formula, space group, system, method, bulk modulus [GPa], lab value
diamond cubic Si, Fd-3m, -, GFN1-xTB (tight binding), 84, "bulk modulus 97.9 GPa (298 K, adiabatic, Voigt-Reuss-Hill average)"
SnGe2N4, "Pm, monoclinic", -, MACE-MPA-0 (machine-learned potential), 115, -
Hg4CdSeTe4, "I-4, tetragonal", -, Stillinger-Weber (force field), 44, -
CaSi6N8, "Imm2, orthorhombic", -, PET-MAD-S 1.6 (machine-learned potential), 137, -
HgTe, P3221, -, LDA+SOC, 38, "HgTe (zincblende, F-43m): bulk modulus 43 GPa"
CaCdGeSe3, "P-6, hexagonal", -, GGA-PBE, 42, -
cubic RbCuF3, -, cell parameters taken from RbFeF3, PET-OMat-S (machine-learned potential), 49, -
rocksalt GeS, "Fm-3m, cubic", -, PET-OMat-S (machine-learned potential), 64, "GeS (alpha-SnS type, Pnma): bulk modulus 40.7 GPa"
SiSe2, "Ibam, orthorhombic", cell parameters taken from SiS2, optB88-vdW, 39, -
Ga2PAs, "Pmn21, orthorhombic", -, r²SCAN, 80, -
In2AlAsSb2, I-4m2, -, PET-MAD-S 1.6 (machine-learned potential), 49, -
Sn2S2SeTe, "P3m1, trigonal", -, LDA, 39, -
MnFe2Ni, "P3m1, trigonal", -, SevenNet-0 (machine-learned potential), 242, -
In2Ga3AuAs6, "P3m1, trigonal", -, PET-OMAD-S (machine-learned potential), 61, -
rocksalt GaN, -, -, GGA-PBE, 206, "bulk modulus 208 GPa (NaCl type, high-pressure phase, equation-of-state fit, high-pressure X-ray diffraction)"
CsCl-type CsI, -, -, GGA-PBEsol, 13, "bulk modulus 12.6 GPa (295 K, average of room-temperature measurements in Landolt-Börnstein)"